Within PBE, orthorhombic In$_5$P$_2$As$_2$Sb (space group Imm2, orthorhombic) (under biaxial strain of -1.5% in the (001) plane) is found to have a V/N of 29.1 A^3/atom.
Within HSEsol, hexagonal ScPbPBr$_2$ (space group P-6m2, hexagonal) is found to have a calculated min. direct gap of 1.658 eV.
Within PBE, high-temperature clinoenstatite (MgSiO3) (space group C2/c) (+0.5% biaxial strain in the (010) plane) (remark: doubtful) is found to have a direction-averaged hole mass m$_h$ (harmonic mean) of 2.829 m_e.
trigonal PtCuSn$_2$ (space group P-3m1, trigonal) (under biaxial strain of +2% in the (0001) plane) was studied in PET-OMat-S (machine-learned potential), where its strain energy per atom equals 7.119 meV atom⁻¹ and its mean biaxial stress (tension positive) equals 2.837 GPa.
Within PET-OMat-S (machine-learned potential), A-site-ordered perovskite BaLaCo$_2$O$_6$ (+1.5% shear deformation between [001] and [110]) is found to have a strain energy per atom of 0.814 meV atom⁻¹ and a σ$_{shear}$ of 1.399 GPa.
CuPt-ordered In$_2$PAs was studied in GFN1-xTB (tight binding), where its C$_{44}$ equals 16.78 GPa, its Poisson's ratio (Voigt–Reuss–Hill average) equals 0.356, its estimated Vickers hardness (empirical correlation) equals 2.900 GPa, its polycrystalline longitudinal sound velocity equals 4.095 km s⁻¹, its v$_t$ (polycrystal) equals 1.938 km s⁻¹ and its Debye temperature (elastic) equals 215.8 K.
Within PBE, ceria (CeO$_2$) (space group Fm-3m, cubic) (uniaxially strained by -1% along [110]) is found to have a crystal density of 7.005 g/cm3, a ⟨d$_{NN}$⟩ of 2.355 Å, a smallest first-neighbour distance of oxygen of 2.355 Å, a longest O–X distance (X = first-shell neighbor) of 2.378 Å and an average transverse strain of 0.359 %. When unstrained CeO2 (Fm-3m) is measured, the density is 7.3 g/cm³ (given as specific gravity).
Within r2SCAN+rVV10, monoclinic In$_2$ScAlN$_4$ (space group Cm, monoclinic) (uniaxially strained by -2% along [100]) is found to have an electron band mass of 0.21 m_e.
Within GW (G0W0@PBEsol), cubic perovskite LaAlO$_3$ (+1.12% shear deformation between [001] and [110]) is found to have a calculated min. direct gap of 4.988 eV. When unstrained LaAlO3 (R-3c) is measured, the band gap is 5.6 eV (single crystal, optical measurement).
zinc-blende WN (at p = 8 GPa) was studied in PBEsol, where its density of states within about 0.2 eV of the Fermi energy equals 0.895 states/eV per atom and its average electron speed at the Fermi level equals 4.931 10⁵ m/s.
cubic HfGe (space group Fm-3m, cubic) was studied in MACE-MPA-0 (machine-learned potential), where its V/N equals 19.9 A^3/atom.
Within TASK, cubic Cs$_2$PbF$_6$ (space group Fm-3m, cubic) (at p = 2 GPa) is found to have a calculated electronic band gap of 5.18 eV.